DFT results

Formula  Space group  Case  Theory  Result  expt.
GeO  -  2D slab  MS2  CBM depth below vacuum 3.5 eV  -
LuYAl2O6  P4/mmm  -  PBEsol  V/N 10 Å3/atom  -
InS<sub>2</sub>ScSe  P2/m, no. 10  -  PBEsol  E<sub>f</sub> -1.0 eV atom⁻¹  -
hexagonal CdSe  -  +1.6% (11-20) biaxial strain, out-of-plane dimension fixed  PBEsol  mean nearest-neighbour (NN) spacing 2.662 Å; shortest center-to-vertex distance in the Cd coordination polyhedron 2.662 Å; longest Cd bond length in the first coordination shell 2.673 Å  -
Ru2Co2Cu3Al7  P4mm  -  PET-OMat-S (machine-learned potential)  V/N 13 Å3/atom  -
L21 Ag<sub>2</sub>InLa  -  +0.75% (110) biaxial strain  MACE-MPA-0 (machine-learned potential)  V/N 24 Å3/atom  unstrained Ag2InLa (Fm-3m): volume = 22.90 Å³/atom (diffraction)
Ba<sub>2</sub>O<sub>6</sub>SnTi  Pmm2, no. 25  uniaxially strained by +1.5% along [001]  PBE  unit-cell parameter a 4.089 Å; length of lattice vector b 8.125 Å; c-axis lattice parameter 4.242 Å; density 6.330 g/cm^3; mean nearest-neighbour (NN) spacing 2.153 Å; shortest center-to-vertex distance in the O coordination polyhedron 1.817 Å  -
auricupride (AuCu<sub>3</sub>)  -  -  PET-OMAD-S (machine-learned potential)  Hill-averaged shear modulus G<sub>H</sub> 48.43 GPa; Hill-averaged Young's modulus 131.3 GPa; C<sub>11</sub> 191.4 GPa; C<sub>12</sub> 131.0 GPa; C<sub>44</sub> 66.40 GPa  C11 = 190.7 GPa (fcc, single crystal, ordered), C12 = 138.3 GPa (fcc, single crystal, ordered), C44 = 66.3 GPa (fcc, single crystal, ordered); AuCu3 (fcc, Fm-3m): Young's modulus = 114.74 GPa (polycrystal)
C<sub>5</sub>Nb<sub>2</sub>V<sub>2</sub>W  R-3m, no. 166  -  PBEsol  V/N 10 Å3/atom  -
BiLa<sub>2</sub>O<sub>6</sub>Ti  P4/mmm, no. 123  -  WC  electronic DOS in a window of about ±0.2 eV centered on the Fermi energy 0.517 states/eV per atom  -
MoNbO<sub>8</sub>V<sub>2</sub>  Pm, no. 6  -  PBE  electronic DOS in a window of about ±0.4 eV centered on the Fermi energy 0.505 states/eV per atom; near-E<sub>F</sub> spin polarization 53.48 %; maximum local spin moment 1.576 μB  -
ordered Hf<sub>0.5</sub>Ti<sub>0.5</sub>Si<sub>2</sub>  Amm2, no. 38  -3.6% (010) biaxial strain  PBE  calculated energy gap 0.0 eV  -